First-principles data

r2SCAN meta-GGA gives intermetallic Pd4AuIn in C2/m a small-sphere absorption in water over the 400–700 nm range of 21 μm²/μm³ and a small-sphere absorption in water over the 700–1350 nm range of 5.4 μm²/μm³.

r2SCAN+rVV10 predicts that C14H18Br2N2S2 in P-1 has a volume of 10.4 A^3/atom. As measured, it has a volume of 11.25 Å³/atom (291 K, diffraction).

r2SCAN meta-GGA predicts that ordered Ba0.5Ca0.5Ag5 in Pmmm has an electronic density of states at the Fermi level N(E_F) of 0.36 per eV per atom.

r2SCAN meta-GGA predicts that intermetallic AcMg2Au in Cmcm has a real part of the dielectric function at 633 nm of -5.2 and an imaginary part of the relative permittivity at 633 nm of 26.

r2SCAN meta-GGA predicts that intermetallic Ti5CuGa4 in P4/mmm has a shear modulus μ of 76.3 GPa, a modulus of elasticity of 191 GPa, a Poisson's ratio of 0.25, a mass per unit volume of 6.35 g/cc, a bulk modulus (K) of 128 GPa and a universal anisotropy factor A_U of 0.63.

r2SCAN shifted to the HSE06 gap + spin-orbit coupling gives the bismuth indium sulfide Bi2In4S9 in P-3c1 a long-wavelength index of refraction of 3.04, a high-frequency dielectric constant of 9.23, a 589 nm refractive index of 3.85, a static electronic birefringence of 0.051, a birefringence at a wavelength of 589 nm of 0.112 and an energy at which direct absorption first reaches 1 per micrometre of 2.02 eV.

r2SCAN+rVV10 predicts that the cesium rhodium chloride Cs3RhCl6 in C2/m has a stiffness matrix element C11 of 31.6 GPa, a stiffness matrix element C12 of 8.2 GPa, a stiffness matrix element C13 of 18.5 GPa, a stiffness matrix element C22 of 31.4 GPa, a stiffness matrix element C23 of 20.4 GPa and a stiffness matrix element C33 of 28.3 GPa.

r2SCAN meta-GGA predicts that the scandium sulfide Sc2S in P4/nmm has a stiffness matrix element C11 of 149 GPa, a stiffness matrix element C12 of 65.3 GPa, a stiffness matrix element C13 of 51.8 GPa, a stiffness matrix element C33 of 97.2 GPa, a stiffness matrix element C44 of 51.0 GPa and a stiffness matrix element C66 of 87.3 GPa.